Calculated properties

| crystal | space group | system | method | remark | result | observed |
|---|---|---|---|---|---|---|
| zinc-blende SiGe (1 1 0) | - | 5.9 Å film, hydrogen-capped | HSE06 hybrid DFT | - | theoretical minimum direct band gap 2.217 eV | - |
| Nb2CAs MAX phase | P63/mmc | neutral H interstitial, 32-atom cell | rSCAN | - | D(E) averaged from about 0.4 eV below to about 0.4 eV above EF 0.336 states/eV per atom | - |
| CaMg₂I₆ | - | freestanding sheet | DFT (PBE) | - | valence band maximum below the vacuum level 6.24 eV | - |
| dinickel boride | I4/mcm | - | r2SCAN meta-GGA | - | cell length a 4.928 Å; unit-cell parameter c 4.214 Å | a = 4.989, c = 4.246 Å (CuAl2 type, X-ray powder diffraction) |
| CoSnO3 | R-3 | - | HSE06 hybrid DFT | - | magnetic moment 0.60 Bohr magnetons per atom | - |
| Ga₅P₄Sb (1 0 0) | I-4m2 | 7.9 Å film | SevenNet-0 (machine-learned potential) | - | surface energy per unit area 0.59 J/m² | - |
| NbMoS4 | C2/m | sheet, 1 layer | DFT-LDA | - | D(E) averaged from about 0.2 eV below to about 0.2 eV above EF 0.535 states/eV per atom | - |
| Sn₃SSe₅ | R3 | - | DFT-LDA | - | theoretical energy band gap 0.33 eV | Sn3SSe5 (alloy, P-3m1): optical gap 1.41 eV (300 K, piezoreflectance) |
| Rb₅H₄Cl (0 0 1) | I4/mmm | 12.4 Å film | DFT-LDA | - | CBM depth below vacuum 1.26 eV | - |
| ZB indium monophosphide (1 1 0) | - | 16.9 Å film | DFT (PBEsol) | doubtful: it includes the strain energy of another functional's geometry | surface energy per unit area 0.67 J/m² | surface energy 0.86 J/m² (single crystal, (110) face, indentation bend fracture) |
| AlB2-type VB2 | P6/mmm | (11-20) surface, 9.0 Å film | DFT (PBE) | - | D(E) averaged from about 0.2 eV below to about 0.2 eV above EF 0.446 states/eV per atom | - |
| HfSeTe | P3m1 | - | r2SCAN meta-GGA | - | D(E) averaged from about 0.2 eV below to about 0.2 eV above EF 0.137 states/eV per atom | - |
| hafnium(IV) silicate (0 1 0) | Cmmm | 16.4 Å film | rSCAN | - | valence band maximum below the vacuum level 7.38 eV | - |
| H4CdZnO4 | P2/m | sheet, 2 layers | r2SCAN+rVV10 | - | valence band maximum below the vacuum level 4.27 eV | - |
| IrPt₃ | Pm-3m | - | PET-OMat-S (machine-learned potential) | - | enthalpy of mixing ΔH_mix with respect to pure Fm-3m platinum and Fm-3m iridium 81.89 meV atom⁻¹ | - |
| Pb₂SSe (11-20) | R-3m | 8.6 Å film | r2SCAN meta-GGA | - | valence band maximum below the vacuum level 4.76 eV | - |